Simulation summary

When orthorhombic As2 Cs2 Sn1 (Ibam, orthorhombic) is calculated with AFQMC on the volume (with the RPA's size correction and r2SCAN+rVV10's curve), the volume from auxiliary-field quantum Monte Carlo is 39.31 Å³ per atom and the AFQMC bulk modulus is 19 GPa. Experiment gives As2 Cs2 Sn1 (Ibam) a volume of 39.40 Å³/atom (diffraction).
When rhombohedral thallium hexafluoroaluminate (Tl₃AlF₆) (R-3, rhombohedral) is calculated with AFQMC on the volume (with the RPA's size correction and r2SCAN+rVV10's curve), the volume from auxiliary-field quantum Monte Carlo is 17.42 Å³ per atom and the AFQMC bulk modulus is 37 GPa.
We ran AFQMC on the volume (with the RPA's size correction and r2SCAN's curve) on cubic boron nitride and found that its volume from auxiliary-field quantum Monte Carlo is 5.86 Å³ per atom and its AFQMC bulk modulus is 387 GPa. When it is measured, the volume is 5.91 Å³/atom (diffraction) and the bulk modulus is 400 GPa (cubic).
We ran AFQMC on the volume (with the RPA's size correction and r2SCAN+rVV10's curve) on rhombohedral dipotassium magnesium dicarbonate (K₂Mg(CO₃)₂) (R-3m, rhombohedral) and found that its volume from auxiliary-field quantum Monte Carlo is 11.88 Å³ per atom and its AFQMC bulk modulus is 59 GPa. When it is measured, the bulk modulus is 57 GPa (single crystal, synchrotron single-crystal XRD in a diamond-anvil cell).
We ran AFQMC on the volume (with the RPA's size correction and r2SCAN's curve) on LiScGe2O6 (R3) and found that its volume from auxiliary-field quantum Monte Carlo is 10.00 Å³ per atom and its AFQMC bulk modulus is 154 GPa. Experimentally, LiScGe2O6 (P21/c) has a bulk modulus of 85.6 GPa (single crystal, single-crystal X-ray diffraction in a diamond-anvil cell).
When Zn2TiGeN4 (I-4) is calculated with AFQMC on the volume (with the RPA's size correction and r2SCAN's curve), the volume from auxiliary-field quantum Monte Carlo is 11.82 Å³ per atom and the AFQMC bulk modulus is 164 GPa.
We ran AFQMC on the volume (with the RPA's size correction and r2SCAN's curve) on half-Heusler LiMgP (F-43m) and found that its volume from auxiliary-field quantum Monte Carlo is 17.77 Å³ per atom and its AFQMC bulk modulus is 56 GPa.
We ran AFQMC on the volume (with the RPA's size correction and r2SCAN's curve) on chalcopyrite CaGeN₂ and found that its volume from auxiliary-field quantum Monte Carlo is 13.18 Å³ per atom and its AFQMC bulk modulus is 111 GPa.
When cubic B4 C1 O6 Si1 (F-43m, cubic) is calculated with AFQMC on the volume (with the RPA's size correction and r2SCAN's curve), the volume from auxiliary-field quantum Monte Carlo is 7.41 Å³ per atom and the AFQMC bulk modulus is 297 GPa.